First-principles data

Compound  Space group  System  Theory  Remark  Theoretical Eg^dir [eV]  expt.
AuTeI  P21/c, monoclinic  r2SCAN+rVV10 optimized structure  G₀W₀@r2SCAN, plus r2SCAN's shift by spin-orbit coupling  -  1.45  optical gap = 0.9 eV (approximate value, spectral reflectance)
K3CdB5O10  P21/c, monoclinic  -  HSE06 hybrid DFT  it relaxed far from the starting structure  5.49  -
Ba3Cr2O8  R-3m, rhombohedral  -  HSE06+D3  -  2.17  -
Sc3CrO6  R-3, rhombohedral  -  HSE06+D3  -  5.05  -
Rb2CuVS4  Fddd, orthorhombic  r2SCAN+rVV10 optimized structure  LC-ωPBE  -  7.38  -
Y3Fe5O12  Ia-3d, cubic  -  r2SCAN0  -  4.66  band gap = 3.0 eV
orthorhombic perovskite NaOsO3  -  -  PBE0  -  2.55  band gap = 0.1 eV (extrapolated to 0 K, by optical conductivity)
anti-La2O3-type Mg3Sb2  -  -  HSE06+D3  -  1.84  -
α-SnSe  Pnma  on the r2SCAN+rVV10 structure  HISS  -  1.49  smallest direct gap = 1.07 eV (orthorhombic (GeS-type, Pnma), single crystal, 20 K, photoreflectance)
K2Sn2S5  C2/c, monoclinic  r2SCAN+rVV10 optimized structure  evGW0  -  3.16  -
spinel CdIn2O4  -  structure from r2SCAN relaxation  G₀W₀@r2SCAN, plus r2SCAN's shift by spin-orbit coupling  -  2.81  -
Cs2CdGe3Se8  P212121  -  vdW-DF2  -  0.97  band gap = 2.49 eV (orthorhombic)